DFT results

r2SCAN meta-GGA run on triclinic Li2AlGaS3Se [#1] finished: ΔHf = -1.30 eV atom⁻¹
PET-OMat-S (machine-learned potential) run on rhombohedral BaHfBi2 [#166], -1% biaxial strain in the (0001) plane finished: average volume per atom = 34.2 Å3/atom
mBEEF run on rhombohedral Ir4P4TeSe3 [#146] finished: conduction-band effective mass = 0.68 m_e
N12 run on monoclinic VPb2I6 [#12], on the lattice of VSn2I6 finished: largest local magnetic moment (spin contribution) = 2.594 Bohr magnetons
PBEsol+DMFT run on tetragonal CaTiNi2 [#123] finished: largest screened d-shell local moment in the paramagnetic phase = 0.133 Bohr magnetons, highest instantaneous on-site magnetic moment of the d electrons = 1.649 Bohr magnetons, quasiparticle mass enhancement 1/Z = 1.222
HSE06 hybrid DFT run on tetragonal Ca3W2N6 [#139] finished: calculated band gap = 0.00 eV
r2SCAN meta-GGA run on rhombohedral Cd4ZnS4Se [#160], +3.6% biaxial strain in the (0001) plane (remark: without LO-TO splitting) finished: highest phonon wavenumber at q = 0 (without LO–TO splitting) = 310 cm^-1
optB88-vdW run on cubic ordered Zr0.5Hf0.5Ru [#225] finished: average volume per atom = 17.3 Å3/atom
optPBE-vdW run on YNbO4 [C2/m] finished: average volume per atom = 15.6 Å3/atom [lab value: YNbO4 (C2/c): volume 12.22 Å³/atom (diffraction)]
PET-OMat-S (machine-learned potential) run on trigonal Cu2In3 [#164] finished: Voigt–Reuss–Hill shear modulus = 5.90 GPa, modulus of elasticity (Hill average) = 17.12 GPa, elastic stiffness coefficient c11 = 65.81 GPa, elastic stiffness coefficient c12 = 61.08 GPa, elastic stiffness coefficient c13 = 46.53 GPa, elastic stiffness coefficient c33 = 97.26 GPa
PET-MAD-S 1.6 (machine-learned potential) run on rhombohedral Ag2MgHgF6 [#148] finished: Voigt–Reuss–Hill shear modulus = 11.88 GPa, modulus of elasticity (Hill average) = 33.74 GPa, ν (Hill average) = 0.419, longitudinal wave velocity of the polycrystalline aggregate = 3.580 km s⁻¹, transverse elastic wave velocity in the polycrystal = 1.333 km s⁻¹, elastic Debye temperature θD = 187.9 K
SG4 run on Ga5P4Sb [R3m], at 1.5 GPa (remark: without LO-TO splitting) finished: highest phonon wavenumber at q = 0 (without LO–TO splitting) = 377 cm^-1
HSE06 hybrid DFT run on V4CN [P-3m1], on the lattice of Ta4CN finished: calculated band gap = 0.00 eV
DFT (PBEsol) run on tetragonal Gd3ZrO [#115], -4.5% uniaxial strain along [001] finished: length of lattice vector a = 4.875 Å, length of lattice vector c = 4.576 Å, crystallographic density Dx = 8.839 g/cm^3, average nearest-neighbour interatomic distance = 2.558 Å, shortest O–X distance (X in the first shell) = 2.288 Å, largest O–ligand distance in the first coordination shell = 2.438 Å
HSE06 hybrid DFT run on hexagonal NbCuAg [#194] finished: bulk modulus = 155 GPa
AM05 run on tetragonal Mg2CdZnO4 [#121], +1.6% biaxial strain in the (001) plane finished: E_strain = 1.045 meV atom⁻¹, average in-plane stress (tensile positive) = 0.958 GPa